DFT results

| Formula | Symmetry | measured | Theory | Result |
|---|---|---|---|---|
| antifluorite Mg2Ge | Fm-3m | Debye temperature = 492 K (from elastic constants measured by sound velocities at 80-300 K) | rev-vdW-DF2 | speed of sound for longitudinal waves 5.96 km/s; speed of sound (shear) 3.77 km/s; Debye characteristic temperature 443 K |
| B4C | Cm | B4C (R-3m): longitudinal speed of sound = 14.03 km/s (ceramic, 298 K, ultrasonic), transverse speed of sound = 8.74 km/s (ceramic, density 2.51 g/cm3); B4C (rhombohedral, R-3m): Debye temperature = 1300 K | rVV10 | speed of sound for longitudinal waves 14.2 km/s; speed of sound (shear) 8.99 km/s; Debye characteristic temperature 1513 K |
| matlockite-type BaClF | P4/nmm | - | r²SCAN | speed of sound for longitudinal waves 4.04 km/s |
| cubic CoSe2 | - | - | r²SCAN | speed of sound for longitudinal waves 4.89 km/s; speed of sound (shear) 2.80 km/s |
| chalcopyrite CdGeAs2 | - | longitudinal speed of sound = 3.78 km/s, Debye temperature = 257 K (chalcopyrite, 4.2 K, from elastic constants) | LAK | speed of sound for longitudinal waves 4.21 km/s; speed of sound (shear) 2.33 km/s; Debye characteristic temperature 256 K |
| rutile CrO2 | - | - | DFT-LDA | speed of sound for longitudinal waves 9.30 km/s; speed of sound (shear) 4.88 km/s; Debye characteristic temperature 764 K |
| B1 RbF | - | longitudinal speed of sound = 3.42 km/s (rock salt, polycrystal), transverse speed of sound = 1.82 km/s (rock salt, polycrystal), Debye temperature = 216 K (NaCl structure, 298 K, from Debye-Waller factors, X-ray/neutron diffraction or Mossbauer) | DFT-LDA | speed of sound for longitudinal waves 3.77 km/s; speed of sound (shear) 1.97 km/s; Debye characteristic temperature 232 K |
| rock-salt PbTe | Fm-3m | longitudinal speed of sound = 2910 m/s (300 K, ultrasonic pulse-echo), transverse speed of sound = 1610 m/s (300 K, ultrasonic pulse-echo), Debye temperature = 130 K (calorimetric, average over 20-260 K) | r2SCAN+D4 | speed of sound for longitudinal waves 3.07 km/s; speed of sound (shear) 1.83 km/s; Debye characteristic temperature 176 K |
| monoclinic Cu2GeS3 | Cc | longitudinal speed of sound = 5.66 km/s (298 K, ultrasonic), Debye temperature = 254 K (300 K) | revTPSS | speed of sound for longitudinal waves 5.15 km/s; speed of sound (shear) 2.63 km/s; Debye characteristic temperature 329 K |
| NaCl | - | longitudinal speed of sound = 4.528 km/s (rock salt, 297 K, Hill average from single-crystal constants, resonance), transverse speed of sound = 2.612 km/s (rock salt, 300 K, Hill average from single-crystal constants, ultrasonic pulse), Debye temperature = 308 K (calorimetric, from low-temperature specific heat) | r2SCAN+D3 | speed of sound for longitudinal waves 4.89 km/s; speed of sound (shear) 2.85 km/s; Debye characteristic temperature 335 K |
| half-Heusler MnNiSb | - | Debye temperature = 312 K (bulk, from wave vector dependent scattering, inelastic neutron scattering) | AM05 | speed of sound for longitudinal waves 5.04 km/s; speed of sound (shear) 2.65 km/s; Debye characteristic temperature 347 K |
| KTaO3 | Pm-3m | Debye temperature = 594 K (cubic perovskite, from elastic constants, low-temperature limit) | GGA-PBEsol | speed of sound for longitudinal waves 7.30 km/s; speed of sound (shear) 4.28 km/s; Debye characteristic temperature 600 K |
| chalcopyrite AgGaS2 | I-42d | Debye temperature = 255 K (T -> 0 K) | rev-vdW-DF2 | speed of sound for longitudinal waves 4.40 km/s; speed of sound (shear) 2.00 km/s; Debye characteristic temperature 238 K |
| chalcopyrite CuFeS2 | - | longitudinal speed of sound = 4.72 km/s (tetragonal chalcopyrite, ceramic, 300 K, ultrasonic 5 MHz transducer), transverse speed of sound = 2.536 km/s (tetragonal chalcopyrite, ceramic, 300 K, ultrasonic 5 MHz transducer), Debye temperature = 319 K (tetragonal chalcopyrite, ceramic, 300 K, from elastic constants, derived from ultrasonic sound velocities) | GGA-PBEsol | speed of sound for longitudinal waves 4.92 km/s; speed of sound (shear) 2.15 km/s; Debye characteristic temperature 280 K |
| hcp Sc | P6_3/mmc | longitudinal speed of sound = 5.57 km/s, transverse speed of sound = 3.07 km/s, Debye temperature = 360 K (calorimetric, low-temperature limit) | PBE+D3 | speed of sound for longitudinal waves 5.73 km/s; speed of sound (shear) 3.32 km/s; Debye characteristic temperature 383 K |
| Hf2InC MAX phase | - | Debye temperature = 330 K (211 MAX phase, calorimetric) | rVV10 | speed of sound for longitudinal waves 4.75 km/s; speed of sound (shear) 2.85 km/s; Debye characteristic temperature 358 K |
| half-Heusler TiCoSb | - | longitudinal speed of sound = 5.691 km/s (half-Heusler, ceramic), transverse speed of sound = 3.23 km/s (half-Heusler, ceramic), Debye temperature = 416 K (polycrystal, from elastic constants, from speeds of sound) | optB86b-vdW | speed of sound for longitudinal waves 5.78 km/s; speed of sound (shear) 3.20 km/s; Debye characteristic temperature 415 K |
| A7 Sb | - | longitudinal speed of sound = 3.14 km/s (α-As type), transverse speed of sound = 1800 m/s (295 K), Debye temperature = 207 K (0 K, calorimetric, low-temperature limit) | vdW-DF2 | speed of sound for longitudinal waves 2.58 km/s; speed of sound (shear) 1.45 km/s; Debye characteristic temperature 131 K |
| rock-salt KI | - | longitudinal speed of sound = 2.496 km/s (NaCl structure, polycrystal, derived from elastic constants and density, VRH average), transverse speed of sound = 1.382 km/s (rock salt, single crystal, 295 K, Hill average of single-crystal constants, ultrasonic pulse), Debye temperature = 132 K (rocksalt, calorimetric, low-temperature limit) | PBE+D3 | speed of sound for longitudinal waves 2.60 km/s; speed of sound (shear) 1.42 km/s; Debye characteristic temperature 126 K |
| BaFe2Se3 | Pnma | Debye temperature = 205 K (orthorhombic, double chains of edge-sharing FeSe4 tetrahedra, single crystal, calorimetric, heat capacity) | PBE+U | speed of sound for longitudinal waves 2.80 km/s; speed of sound (shear) 1.45 km/s; Debye characteristic temperature 158 K |
| orthorhombic FeSe2 | - | Debye temperature = 366 K (calorimetric, near 0 K, from T^3 law) | revPBE+D3 | speed of sound for longitudinal waves 6.06 km/s; speed of sound (shear) 3.73 km/s; Debye characteristic temperature 485 K |
| zinc-blende CdS | - | CdS (P63mc): longitudinal speed of sound = 4.5 km/s (single crystal, 300 K, piezoelectrically active mode); CdS (hexagonal, P63mc): Debye temperature = 215 K; CdS (hexagonal, point group 6mm, P63mc): transverse speed of sound = 1800 m/s (single crystal, shear mode) | rVV10 | speed of sound for longitudinal waves 4.06 km/s; speed of sound (shear) 1.82 km/s; Debye characteristic temperature 203 K |
| MnGa4 | Im-3m | Debye temperature = 389 K (cubic PtHg4 type, calorimetric, relaxation calorimetry) | PBE+D3 | speed of sound for longitudinal waves 5.42 km/s; speed of sound (shear) 3.28 km/s; Debye characteristic temperature 419 K |
| CsCl-type CsI | Pm-3m | longitudinal speed of sound = 2.225 km/s (CsCl type, 286 K, Hill average of single-crystal elastic constants, ultrasonic pulse), transverse speed of sound = 1.276 km/s (CsCl type, 286 K, Hill average from single-crystal constants, ultrasonic pulse), Debye temperature = 127 K | vdW-DF2 | speed of sound for longitudinal waves 2.28 km/s; speed of sound (shear) 1.29 km/s; Debye characteristic temperature 114 K |